Calculated properties

Hf9Zr in P-6m2 by PBEsol => atomic volume 21.6 Å³ per atom
CuAu-I ordered In0.5Ga0.5As in P-4m2, uniaxial strain ∥ [110]: +2% by PET-OMat-S (machine-learned potential) => atomic volume 26.9 Å³ per atom
HfCo2PdSi4 in Pm, -2.25% biaxial strain in the (010) plane by PBE => atomic volume 13.9 Å³ per atom
HgZnS2 in P3m1, at 1 GPa by PBEsol => atomic volume 21.8 Å³ per atom
RuNi3Si4 in R3 by PBEsol => atomic volume 11.6 Å³ per atom
Ga2AsBi in P-4m2 by PET-OMAD-S (machine-learned potential) => atomic volume 21.9 Å³ per atom
tungsten antimonide W3Sb7 in Im-3m by SevenNet-0 (machine-learned potential) => atomic volume 22.4 Å³ per atom
A15 Mo3Ge in Pm-3n by LAK => atomic volume 15.6 Å³ per atom
Co-Al compound CoAl3 in P4/mmm by PBE => atomic volume 14.2 Å³ per atom
In2GeGa2Te5 in R3m, -0.5% biaxial strain in the (0001) plane by PET-OMat-S (machine-learned potential) => atomic volume 28.2 Å³ per atom
strontium hafnium titanium oxide Sr2HfTiO6 in Fm-3m by PET-MAD-S 1.6 (machine-learned potential) => atomic volume 12.9 Å³ per atom
GaSbSeTe2 in R3m by PBE+D3(BJ) => atomic volume 27.1 Å³ per atom
D022 titanium trialuminide, uniaxial strain ∥ [110]: -1.6% by PBE => atomic volume 15.7 Å³ per atom
B8 ferrous oxide in P63/mmc, uniaxial strain ∥ [11-20]: +4.5% by PBE => atomic volume 9.8 Å³ per atom [experiment: unstrained FeO (R-3m): volume = 10.05 Å³/atom (10 K, diffraction)]
wurtzite indium(III) phosphide, uniaxial strain ∥ [1-100]: +0.8% by PBEsol => atomic volume 25.5 Å³ per atom [experiment: unstrained InP (F-43m): volume = 25.27 Å³/atom (diffraction)]
wurtzite carborundum, uniaxial strain ∥ [1-100]: +2.4% by GFN1-xTB (tight binding) => atomic volume 11.5 Å³ per atom [experiment: unstrained SiC (P63mc): volume = 10.34 Å³/atom (diffraction)]
magnesium zinc oxide MgZn5O6 in P3m1, uniaxial strain ∥ [1-100]: -1% by rigid-ion Morse (force field) => atomic volume 11.7 Å³ per atom
CuAlC2O6 in R-3 by MACE-MPA-0 (machine-learned potential) => atomic volume 9.7 Å³ per atom
YBaPI2 in P-6m2, external pressure of 6 GPa by rVV10 => atomic volume 37.2 Å³ per atom
antifluorite potassium hexabromorhenate(IV) by r2SCAN (remark: not the ground state) => atomic volume 31.7 Å³ per atom [experiment: volume = 31.65 Å³/atom (diffraction)]
trimanganese tellurate in R-3 by MACE-MPA-0 (machine-learned potential) => atomic volume 12.8 Å³ per atom [experiment: volume = 12.11 Å³/atom (293 K, diffraction)]
vanadium cobalt nickel silicide VCo2NiSi2 in Pmn21, external pressure of 6 GPa by SevenNet-l3i5 (machine-learned potential) => atomic volume 11.3 Å³ per atom
ordered Zr0.5Ti0.5Si2 in Amm2 by PET-OMat-S (machine-learned potential) => atomic volume 15.6 Å³ per atom
chalcopyrite zinc germanium diarsenide by r2SCAN => atomic volume 22.5 Å³ per atom [experiment: volume = 22.40 Å³/atom (diffraction)]
ferroelectric LN by PET-MAD-S 1.6+D3(BJ) (machine-learned potential) => atomic volume 10.4 Å³ per atom [experiment: volume = 10.63 Å³/atom (293 K, diffraction)]
As3InO4Se2 in Amm2 by MACE-MPA-0 (machine-learned potential) => atomic volume 15.4 Å³ per atom
BST 50/50 in I4mm by r2SCAN => atomic volume 12.5 Å³ per atom
PbGeF2I2 in R-3m by LDA => atomic volume 24.1 Å³ per atom
iridium platinum palladium silicide Ir2PtPdSi4 in Pm by PBEsol => atomic volume 14.4 Å³ per atom
Ta2NbWS8 in P2/m by PBE => atomic volume 19.4 Å³ per atom
zirconium aluminum carbide Zr3Al3C5 in P63/mmc, biaxially strained by +1% in the (0001) plane by PET-MAD-S 1.6 (machine-learned potential) => atomic volume 12.4 Å³ per atom
In4P2AsSb in R3m, biaxially strained by +0.8% in the (0001) plane by PET-MAD-S 1.6 (machine-learned potential) => atomic volume 28.8 Å³ per atom